crystal, space group, case, method, remark, calculated E_gap [eV], experiment
orthorhombic TiNbSi2, Immm, -, DFT-HSE06, -, 0.00, -
ScSi2TaO8, I-4m2, -, DFT-PBEsol, -, 3.70, -
orthorhombic Ga3P2As, Imm2, same cell size and shape as Al3P2As, DFT-HSE06, "doubtful: the k-points may have missed a band edge, or a crossing of bands", 2.22, -
rhombohedral BaSrLaTaO6, R3, -, DFT (LDA), -, 3.64, -
rhombohedral Mg3HgO4, R-3m, -, M06-SX, -, 2.80, -
SiP, R-3m, -, HSE06+D3(BJ), -, 1.06, SiP (Cmc21): band gap = 1.71 eV
monoclinic Ba2ReH7, Cm, "under biaxial strain of +1.6% in the (001) plane, other dimensions fixed", DFT-r2SCAN, -, 1.73, -
trigonal Hg4Zn2S3Se3, P3m1, (0001) in-plane biaxial strain of -2.25%, revPBE0, -, 1.01, -
hexagonal LiCuSe, P-6m2, -, DFT-r2SCAN, -, 0.25, -
anatase-type ZrO2, I4_1/amd, -, SCAN, -, 4.49, ZrO2 (phase not stated): band gap = 5.6 eV (nominal reported gap)
orthorhombic HfTi2V6Mn3, Immm, -, HISS, -, 0.00, -
trigonal Pd9InSn2, P-3m1, -, DFT-HSE06, -, 0.00, -
orthorhombic BaPbLu4O8, Amm2, "under biaxial strain of +3% in the (001) plane, other dimensions fixed", DFT-HSE06, -, 4.11, -
tetragonal InGa2AlSb4, P-42m, (001) in-plane biaxial strain of -1%, evGW@r2SCAN, -, 0.97, -
orthorhombic Zr4CN, Cmmm, (010) in-plane biaxial strain of +1%, TPSS, -, 0.00, -
monoclinic K4Pd2S3O3, Cm, -, GW (G0W0 from r2SCAN), -, 1.58, -
Tl3VSe4, I-43m, -, vdW-DF2, -, 1.43, -
triclinic Cd2Hg4Se3S3, P1, -, DFT-r2SCAN, -, 0.17, -
Mg2STe, I-42d, at 3 GPa, DFT-HSE06, -, 3.58, -
SnPS3, R-3, "-3% uniaxial strain along [11-20], other dimensions held", GW (G0W0 from PBE), -, 2.08, -
rhombohedral SrZnO2, R-3m, "under biaxial strain of +2.4% in the (0001) plane, other dimensions fixed", LC-ωPBE, -, 9.08, "SrZnO2 (Pnma): band gap = 3.95 eV (nanostructure, optical absorption edge)"
Rb3ICl2F6, C2/m, -, MN12-SX, -, 4.34, -
Ta2AsP, R3m, -, DFT-HSE06, -, 0.00, -
CaYNi2, P4/mmm, on the lattice of CaYPt2, DFT-HSE06, -, 0.00, -